Calculated properties

| compound | space group | method | remark | result | measured |
|---|---|---|---|---|---|
| YScInN3 | Pmmm | DFT-PBEsol | doubtful | average high-frequency dielectric constant 10.62; polarization-averaged long-wavelength refractive index 3.258 | - |
| TiF4 | I4/mmm | PBE+D3(BJ) | - | average high-frequency dielectric constant 2.920; polarization-averaged long-wavelength refractive index 1.709; optical anisotropy Δn (ne − no) 0.026 | - |
| AlGe2O8Ta | I-4m2 | DFT (LDA) | - | average high-frequency dielectric constant 4.512; polarization-averaged long-wavelength refractive index 2.124; optical anisotropy Δn (ne − no) 0.173 | - |
| AlGaInN4Y | Cm | DFT-PBEsol | - | average high-frequency dielectric constant 6.703; polarization-averaged long-wavelength refractive index 2.589 | - |
| CdZnGe2O6 | R3 | DFT-PBE | - | average high-frequency dielectric constant 4.663; polarization-averaged long-wavelength refractive index 2.159 | - |
| magnesium tantalate (MgTa2O6) | Amm2 | DFT-PBEsol | - | average high-frequency dielectric constant 2.923; polarization-averaged long-wavelength refractive index 1.710 | MgTa2O6 (P42/mnm): refractive index = 2.07 (in the basal plane, direct focusing in a polarizing microscope) |
| InGaAlP3 | P3m1 | DFT-PBE | doubtful | average high-frequency dielectric constant 10.02; polarization-averaged long-wavelength refractive index 3.166 | - |
| Ag3CuI4 | P-43m | DFT-PBE | doubtful | average high-frequency dielectric constant 5.520 | - |
| B6CsH6K | F-43m | PBE+D3(BJ) | - | average high-frequency dielectric constant 2.850; polarization-averaged long-wavelength refractive index 1.688; optical anisotropy Δn (ne − no) 0.000 | - |
| hafnium titanate (HfTiO4) | P2/c | DFT-PBEsol | - | average high-frequency dielectric constant 5.257; polarization-averaged long-wavelength refractive index 2.293 | HfTiO4 (orthorhombic, Pbcn): refractive index = 2.08 (film, at 550 nm, as deposited, XPS Hf:Ti 0.48:0.52) |
| Ag2LiNbS4 | P-42m | DFT-PBEsol | - | average high-frequency dielectric constant 4.458; polarization-averaged long-wavelength refractive index 2.111 | - |
| RbNaS3 | Cmc21 | DFT-PBEsol | - | average high-frequency dielectric constant 4.067; polarization-averaged long-wavelength refractive index 2.017 | - |